MgNi3O4 in Pm-3n by OFR2 -> average volume per atom 9.1 Å^3/atom
Fe4Pd3Ni in I4/mmm, +1.6% isotropic strain within the (001) plane by SevenNet-l3i5 (machine-learned potential) -> average volume per atom 13.6 Å^3/atom
BaCuN in C2/c by PBEsol -> average volume per atom 19.9 Å^3/atom [observed: volume = 20.67 Å³/atom (diffraction)]
Ti3InN in Pm-3m, +2.4% biaxial strain in the (111) plane by r2SCAN -> average volume per atom 15.0 Å^3/atom
SrNb2O6 in P-31m by BLYP -> average volume per atom 15.2 Å^3/atom [observed: SrNb2O6 (P21/c): volume = 13.18 Å³/atom (diffraction)]
Mn2B2Ga in Cmmm by PET-OMat-S (machine-learned potential) -> average volume per atom 9.3 Å^3/atom
SnGe4SSe4 in R3m by r²SCAN+rVV10 -> average volume per atom 23.3 Å^3/atom
HfNi2Al5 in I4/mmm, -4.5% biaxial strain in the (001) plane by AM05 -> average volume per atom 13.4 Å^3/atom
Mg2Zn3S2Se3 in Imm2 by r2SCAN -> average volume per atom 22.7 Å^3/atom
Pb3ZnS2Se2 in P3m1 by MACE-MPA-0 (machine-learned potential) -> average volume per atom 32.7 Å^3/atom
Cs3Ag2Cl3IBr in I-4m2 by PBEsol -> average volume per atom 37.3 Å^3/atom
Cu3Au-type PdCu3 by HSE06 -> average volume per atom 12.8 Å^3/atom [observed: volume = 12.56 Å³/atom (diffraction)]